Mo2NiGa [F-43m]
functional: r2SCAN+rVV10
calculated bandgap: 0.0 eV

Na2Li2Zn2Se3S [Cm]
functional: GW (G₀W₀@PBE)
calculated bandgap: 2.5 eV

wolframite-type GaTaO4 [P2/c], +2.4% biaxial strain in the (001) plane, other dimensions held
functional: GW (G₀W₀@HSE06)
calculated bandgap: 5.7 eV
observed: unstrained GaTaO4 (P2/c): band gap 4.61 eV (powder, diffuse reflectance)

InAlTe2 [Cm]
functional: DFT-HSE06
calculated bandgap: 0.8 eV

TaVGa [Imma], +1% biaxial strain in the (100) plane, other dimensions held
functional: DFT-PBEsol
calculated bandgap: 0.0 eV

double perovskite strontium aluminum tantalate, at 10 GPa
functional: GLLB-SC
calculated bandgap: 6.4 eV

Cd4PbSTe4 [R3m]
functional: ωB97X
remark: doubtful: the k-mesh, or the interpolation on it, may be too coarse
calculated bandgap: 7.3 eV

NiAs-type magnesium selenide, +1.5% biaxial strain in the (0001) plane, other dimensions held
functional: HSE12
calculated bandgap: 3.6 eV
observed: unstrained MgSe (zincblende, F-43m): band gap 4.0 eV

3R-niobium diselenide [R3m], -1% biaxial strain in the (0001) plane
functional: LAK
calculated bandgap: 0.0 eV
observed: unstrained NbSe2 (P63/mmc): band gap 0 eV (a metal, no gap)

K2NaIrF6 [Fm-3m]
functional: DD-r2SCANH
calculated bandgap: 8.0 eV

NaAg2ScCl6 [R3]
functional: DFT-PBEsol
calculated bandgap: 2.5 eV

Zr2N [P-3m1]
functional: HSE12s+SOC
calculated bandgap: 0.0 eV

Mg2Zn4S2TeSe3 [C2]
functional: DFT-r2SCAN
calculated bandgap: 2.1 eV

Hf3PtS3Se5 [P3m1], -2% biaxial strain in the (0001) plane
functional: DFT-HSE06
calculated bandgap: 0.4 eV

hafnium silicate [I41/amd], +3% biaxial strain in the (001) plane, other dimensions held
functional: DFT-r2SCAN
calculated bandgap: 5.6 eV
observed: unstrained HfSiO4 (amorphous): band gap 6.0 eV

ScCuO2 [C2/m]
functional: WC
calculated bandgap: 2.3 eV
observed: ScCuO2 (phase not stated): optical gap 3.3 eV

V2Pd8NiRu [C2/m], +1.6% uniaxial strain along [010]
functional: DFT-r2SCAN
calculated bandgap: 0.0 eV

BiGaF6 [R-3], +0.5% biaxial strain in the (11-20) plane
functional: DFT-HSE06
calculated bandgap: 6.2 eV

In6GaSb2As5 [R3m]
functional: r2SCAN0
calculated bandgap: 0.6 eV

Mg2In3GaO8 [R-3m]
functional: DFT-HSE06
calculated bandgap: 3.6 eV

chalcopyrite zinc tin phosphide [I-42d]
functional: DFT-HSE06
calculated bandgap: 1.7 eV
observed: band gap 1.66 eV (chalcopyrite, at Γ)

Mg4GeSiO8 [P3m1], on the lattice of Mg4SnSiO8
functional: DFT-HSE06
calculated bandgap: 5.5 eV

Ba2Nb2O7 [C2/m]
functional: DD-RSH-CAM
calculated bandgap: 7.7 eV

In3Ge [I4/mmm], on the lattice of In3Sn
functional: BEEF-vdW
calculated bandgap: 0.0 eV